Q: What does RPBE give for La3Si2 (space group P4/mbm, No. 127) (under an applied pressure of 1 GPa)?
A: The volume is 28.4 A^3/atom.

Task: estimate the GGA-PBEsol result for K2ZnHgBr6 (space group P4/mmm) (at 4.5 GPa).
Answer: volume 27.5 A^3/atom

Task: estimate the GGA-PBEsol result for IrW3Ti4Si8 (space group Pm, No. 6) (uniaxially strained by +3% along [010]).
Answer: volume 14.3 A^3/atom

Task: estimate the DFT-LDA result for Sn3SiC2 (space group P3m1, No. 156) ((0001) in-plane biaxial strain of +2.4%, no out-of-plane cell relaxation).
Answer: DOS within ~0.2 eV of EF 0.330 states/eV per atom

Q: What does MACE-MPA-0 (machine-learned potential) give for PdPtI4 (space group Pc)?
A: The volume is 36.0 A^3/atom.

Task: estimate the r²SCAN result for Ba3MgNb2O9 (space group P-3m1) (-2.4% uniaxial strain along [0001]).
Answer: volume 13.5 A^3/atom
In experiments on unstrained Ba3MgNb2O9 (P-3m1), the volume is 13.65 Å³/atom (diffraction).

Task: estimate the GGA-PBEsol result for WTiRu2O8 (space group P2/m).
Answer: DOS within ~0.4 eV of EF 0.519 states/eV per atom

Q: What does GGA-PBEsol give for rhombohedral perovskite AlBiO3 (under an applied pressure of 10 GPa)?
A: The volumetric change is -6.002 %.

Q: What does DFT-LDA give for Ta2InLuO8 (space group P2, No. 3) ((001) in-plane biaxial strain of +3%, no out-of-plane cell relaxation)?
A: The conduction-band effective mass is 2.08 mₑ.

Q: What does PBEsol+D3(BJ) give for Ga5AlN4P2 (space group Cm) (-1% biaxial strain in the (001) plane)?
A: The theoretical energy gap is 0.00 eV.

Q: What does DFT-LDA give for a 2D slab of InB2N3 (in-plane uniaxial ε = +3%, ⊥ shortest lattice translation)?
A: The E(ε) − E(0) is 15.82 meV atom⁻¹ and the in-plane uniaxial stress (+ tensile, − compressive) is 4.934 N/m.

Task: estimate the DFT-LDA result for B6P5N (space group Cm, No. 8) (sheared by +1.5% between the [100] and [010] axes) (remark: doubtful).
Answer: conduction-band effective mass 0.35 mₑ

Task: estimate the GGA-PBEsol result for ZrVSiGe (space group Pmm2) (+1.2% biaxial strain in the (001) plane).
Answer: perpendicular strain ε⊥ along the (001) normal -1.707 %

Task: estimate the SCAN result for ZnAu (space group Pm-3m, No. 221) (fixed MnZn cell).
Answer: DOS within ~0.4 eV of EF 0.207 states/eV per atom

Task: estimate the PET-MAD-S 1.6 (machine-learned potential) result for delafossite InAgO2 (space group R-3m, No. 166) (-1% biaxial strain parallel to (0001)).
Answer: E(ε) − E(0) 1.840 meV atom⁻¹ and mean in-plane normal stress in the tension-positive convention -2.041 GPa

Q: What does MACE-MPA-0 (machine-learned potential) give for RuCu2Ti3 (space group Pmmn, No. 59)?
A: The wavenumber of the lowest-lying optical phonon at the Brillouin zone centre (negative if imaginary) is 86.75 1/cm.